Formula	Symmetry	System	Theory	Computed bandgap energy [eV]	measured
AgAuZrHf	#99	-	HSEsol	0.00	-
(010)-oriented cobalt sulfarsenide surface	#31	slab thickness = 13.6 Å	HISS	0.00	bulk CoAsS (cobaltite, Pca21): band gap 0.5 eV
(11-20)-oriented Sc2PBi surface	#166	slab thickness = 9.5 Å	BEEF-vdW	0.00	-
(0001)-oriented YMg2As2 surface	#164	slab thickness = 13.7 Å	HSEsol	0.00	-
(100)-oriented CrCuBaAs2 surface	#119	slab thickness = 8.1 Å	HSE06 hybrid DFT	0.00	-
Rb2LiIrH6	P-3m1	(11-20) surface, 5.9 Å film	HSEsol+SOC	3.17	-
Mo2TaC2	#12	-	HSE12	0.00	-
chalcopyrite cadmium germanium arsenide	#122	-	mBJ	0.57	band gap 0.57 eV